Crystal  Space group  Case  Functional  Volume per atom [Å³/atom]  observed
BaFe2(PO4)2  P21/c  -  r2SCAN+U  13  -
AlI3Cl6  C2/c  -  r2SCAN+rVV10  32  volume = 32.59 Å³/atom (diffraction)
Rb2SiTe5  I4/mcm  -  r2SCAN+rVV10  36  -
orthorhombic barium uranate(IV)  No. 62  -  r2SCAN+rVV10  17  -
Mn<sub>2</sub>SiS<sub>4</sub> olivine  -  -  r2SCAN+rVV10  19  volume = 20.00 Å³/atom (diffraction)
rhombohedral PtTa<sub>11</sub>N<sub>12</sub>  No. 155  -  DFT (r2SCAN)  11  -
rhombohedral YAuO<sub>2</sub>  No. 166  -  DFT (r2SCAN)  17  -
perovskite barium zirconium sulfide  -  -  DFT (r2SCAN)  25  -
cubic Hf<sub>3</sub>ZrN<sub>4</sub>  No. 221  -  DFT (r2SCAN)  12  -
Ba₃US₇  Imm2  -  DFT (r2SCAN)  28  -
tetragonal TaNb<sub>2</sub>W<sub>2</sub>  No. 139  -  DFT (r2SCAN)  17  -
ZrFeP  Pnma  no spin  r2SCAN+rVV10  14  -
rhombohedral Ta<sub>4</sub>In  No. 166  -  DFT (r2SCAN)  19  -
hexagonal ScHf<sub>3</sub>  No. 194  no spin  DFT (r2SCAN)  23  -
rhombohedral Bi<sub>3</sub>SbS<sub>6</sub>  No. 160  -  HSE06+D3  24  -
orthorhombic potassium strontium vanadate  No. 62  -  r2SCAN+rVV10  15  volume = 15.30 Å³/atom (diffraction)
orthorhombic cobalt monophosphide  No. 62  -  DFT (r2SCAN)  11  volume = 11.66 Å³/atom (diffraction)
monoclinic NaYSn<sub>2</sub>O<sub>6</sub>  No. 14  no spin  r2SCAN+U  16  -
monoclinic SrLaMnTaO<sub>6</sub>  No. 4  -  DFT (r2SCAN)  13  -
tetragonal MgHgSi<sub>2</sub>P<sub>4</sub>  No. 82  -  hybrid DFT (HSE06)  21  -
cubic MoC  Fm-3m  no spin  DFT (r2SCAN)  10  -
beta-platinum dioxide  No. 58  -  r2SCAN+rVV10  11  -
SrZn7Si8Sb4As12  P1  no spin  r2SCANh  23  -
monoclinic SrTbF<sub>5</sub>  No. 14  -  DFT (r2SCAN)  14  -